Calculated properties

compound	space group	case	method	result	measured
VMn2Si (vanadium manganese silicide)	P4/mmm, No. 123	-	PBEsol	net spin moment 0.20 μ_B/atom	-
MgO (magnesium oxide)	Fm-3m, No. 225	-	HSE06	average volume per atom 9.3 Å^3/atom	volume = 9.35 Å³/atom (300 K, diffraction)
PbMgSn3Se2Te3	Amm2, No. 38	ε_biax = +1% in the (001) plane	PBEsol	average volume per atom 29.2 Å^3/atom	-
W2N (tungsten nitride)	P42/mnm, No. 136	-	PBEsol	computed band gap 0.00 eV	-
ordered Sn0.25Ge0.75S0.25Se0.75	Cm, No. 8	-	PBEsol	G_VRH 25.56 GPa; Young's modulus (Voigt–Reuss–Hill average) 64.84 GPa; VRH Poisson's ratio 0.268; longitudinal wave velocity of the polycrystalline aggregate 3.793 km s⁻¹; transverse acoustic velocity vT in polycrystalline form 2.134 km s⁻¹; Debye temperature (elastic) 250.8 K	-
Li2CaNb2O7	I4/mmm	-	SevenNet-0 (machine-learned potential)	elastic stiffness constant C44 58.01 GPa; VRH Poisson's ratio 0.241; longitudinal wave velocity of the polycrystalline aggregate 6.750 km s⁻¹; transverse acoustic velocity vT in polycrystalline form 3.941 km s⁻¹; Debye temperature (elastic) 564.7 K	-
La2GeBr2	P-3m1, No. 164	-	vdW-DF-C09	computed lowest direct band-gap energy E_dir 0.270 eV	-
Cu2ZnSnO4	P-1	P-1 order	PBEsol	ΔHf -1.16 eV atom⁻¹	-